crystal, space group, case, experimental value, functional, remark, result
ordered Hf0.25Zr0.75, Pmm2, -, -, sX-LDA, doubtful, mean Fermi velocity 3.822 10⁵ m/s
Zn3LaAl8, P3m1, -, -, PBEsol, -, density of states within about 0.4 eV of the Fermi level 0.449 states/eV per atom
Na3SH, Pm-3m, -, -, PBEsol, doubtful; without LO-TO splitting, highest zone-center phonon 939 cm⁻¹
MgTiIrGa, F-43m, -, -, SevenNet-l3i5 (machine-learned potential), -, elastic constant C11 124.3 GPa; elastic constant C12 154.8 GPa; elastic constant C44 92.09 GPa
NbNiSi2, P4/nmm, -, -, HSE06, -, bulk modulus 190 GPa
TlCdRhI6, P312, -, -, PBEsol, -, elastic Debye temperature 104.6 K
B20 NiSi, P213, -1.2% uniaxial strain along [001], unstrained NiSi (Pnma): volume = 12.10 Å³/atom (diffraction), HSE06, -, volume 11 Å³ per atom
Bi4SOSe2Cl4, Cm, -, -, HSE06+D3(BJ), -, hole mass (harmonic mean over directions) 0.929 m_e; highest zone-centre vibration of the computed cell 475.4 cm⁻¹
Ba6CoNi2Ge3, Cm, -, -, BEEF-vdW, doubtful, largest spin moment on one atom 0.831 μB
Ba3Sr3AsP2Br3, Cm, -, -, PET-MAD-S 1.6 (machine-learned potential), -, shear modulus (Hill average) 17.37 GPa; Young's modulus (Hill average) 43.27 GPa; highest zone-centre vibration of the computed cell 224.8 cm⁻¹; energy of mixing from BaSrPBr and BaSrAsBr in the R3m structure 0.806 meV/atom; Poisson's ratio (Hill average) 0.245; longitudinal speed of sound in a polycrystal 3.523 km/s
Au3AsSe4, P-43m, -, -, LDA, -, volume 21 Å³ per atom
anatase TiO2, I41/amd, +0.8% uniaxial strain along [001], "unstrained TiO2 (anatase, I41/amd): highest zone-centre phonon = 639 cm⁻¹ (powder, Raman)", PET-OMAD-S (machine-learned potential), without LO-TO splitting, highest zone-center phonon 616 cm⁻¹
Ca2SeH2, P-3m1, -, -, r2SCAN+D4, -, hole mass (harmonic mean over directions) 0.486 m_e
L12 TiCo3, Pm-3m, "+2.4% biaxial strain in the (110) plane, other dimensions held", -, LDA, -, density of states within about 0.2 eV of the Fermi level 1.357 states/eV per atom; mean Fermi velocity 2.147 10⁵ m/s; spin polarisation near the Fermi level -60.50 %; largest spin moment on one atom 1.040 μB
InAl2P2As, I-4m2, -, -, GW (G₀W₀@r2SCAN), -, calculated band gap 2.2 eV
TiPdNiAu, I-4m2, -, -, PBEsol, -, "resistivity times mean free path, ρλ (mean over directions) 14.73 10⁻¹⁶ Ω m²; resistivity times mean free path, ρλ (in the basal plane) 16.29 10⁻¹⁶ Ω m²; resistivity times mean free path, ρλ (along c) 12.36 10⁻¹⁶ Ω m²; Poisson's ratio (Hill average) 0.329; longitudinal speed of sound in a polycrystal 5.015 km/s; transverse speed of sound in a polycrystal 2.533 km/s"
PdSnSeS2, C2/m, -, -, rVV10, -, hole mass (harmonic mean over directions) 1.306 m_e; shear modulus (Hill average) 11.02 GPa; Young's modulus (Hill average) 29.51 GPa; highest zone-centre vibration of the computed cell 341.1 cm⁻¹; energy of mixing from PdSnSe3 and PdSnS3 in the C2/m structure -3.541 meV/atom; Poisson's ratio (Hill average) 0.339
Ti8In, I4/mmm, -, -, HSE06, -, density of states within about 0.2 eV of the Fermi level 0.557 states/eV per atom
Ta2Nb4Mo3W3, Cm, -, -, r2SCAN+SOC, -, density of states within about 0.4 eV of the Fermi level 0.727 states/eV per atom; energy of mixing from TaNb2Mo3 and TaNb2W3 in the P2/m structure 0.547 meV/atom
ZrPt2S5Se, P3m1, on the lattice of TiPt2S5Se, -, HISS, -, calculated band gap 0.9 eV
ScPtCoIn, F-43m, -, -, WC, -, magnetic moment 0.3 μB per atom
Y2Ag3, I4/mmm, -, -, PBEsol, -, formation energy -0.3 eV per atom
Li2Al2Se3Te, C2, -, -, SevenNet-0+D3(BJ) (machine-learned potential), without LO-TO splitting, highest zone-center phonon 361 cm⁻¹
TiSn2S3Se3, P3m1, on the lattice of ZrSn2S3Se3, -, PET-OMAD-S+D3(BJ) (machine-learned potential), -, lowest optical phonon at the zone centre (negative if imaginary) 24.06 cm⁻¹